First-principles data

Sr2ZrSnO6 (I4/m), -0.75% biaxial strain in the (001) plane
functional: DFT (r2SCAN)
remark: doubtful
hole eff. mass (directional harmonic avg.): 2.383 m_0

Ca2ZrPbO6 (P4/mmm, tetragonal)
functional: SevenNet-l3i5 (machine-learned potential)
remark: without LO-TO splitting
ω_max(Γ): 733 cm^-1

Mo2SSe3 (P-3m1), P-3m1 order with 5% unlike pairs
functional: PBE+D3(BJ)
enthalpy of formation: -0.75 eV atom⁻¹

Sc3In2N5 (R-3m, rhombohedral)
functional: DFT-PBEsol
enthalpy of formation: -1.16 eV atom⁻¹

NbSi4C3Ge2 (P3m1, trigonal), at a pressure of 3 GPa
functional: DFT-PBEsol
ΔV/V_0: -2.123 %

In3AlO6 (R3, rhombohedral)
functional: HSE06@PBE
calculated lowest direct bandgap: 3.631 eV

MnFeCo3Ni3 (P-4m2, tetragonal), at a pressure of 3 GPa
functional: DFT-PBEsol
net magnetic moment μ: 1.36 μ_B/atom

InHF2 (P4/mmm, tetragonal), -2.4% biaxial strain parallel to (001)
functional: PBEsol+D3(BJ)
CBM effective mass: 0.30 m_0

SnSi3O8 (C2/m), at 9 GPa
functional: DFT-PBEsol
hole eff. mass (directional harmonic avg.): 1.276 m_0

RbLaRu2O6 (P4/mmm, tetragonal)
functional: DFT-PBE
enthalpy of formation: -1.66 eV atom⁻¹

Y2Al5N7 (R-3m, rhombohedral)
functional: PET-MAD-S 1.6 (machine-learned potential)
elastic tensor component C44: 142.2 GPa
Poisson's ratio (Voigt–Reuss–Hill average): 0.230
longitudinal wave speed c_L in a polycrystal: 9.100 km s⁻¹
transverse elastic wave velocity in the polycrystal: 5.388 km s⁻¹
Debye temperature derived from elastic moduli: 824.1 K

Rh2O3(II)-type In2O3
functional: PET-OMat-S (machine-learned potential)
cell volume per atom: 12.9 Å3/atom
experiment: In2O3 (R-3c): volume = 12.61 Å³/atom (diffraction)

Nb4WSi (P4/mcc, tetragonal)
functional: MACE-MPA-0 (machine-learned potential)
compression modulus: 173 GPa

GeSiO4 (Pmn21, orthorhombic), applied [001]–[100] shear of +3%
functional: HSE06@PBE
calculated lowest direct bandgap: 4.865 eV

LiPtO6Cl (P312, trigonal)
functional: PET-OMAD-S (machine-learned potential)
remark: without LO-TO splitting
ω_max(Γ): 710 cm^-1

Ba2SnPbO6 (P4/mmm, tetragonal), under biaxial strain of -3% in the (100) plane, other dimensions fixed
functional: DFT-PBE
remark: doubtful
DOS within ~0.2 eV of E_F: 0.010 states/eV per atom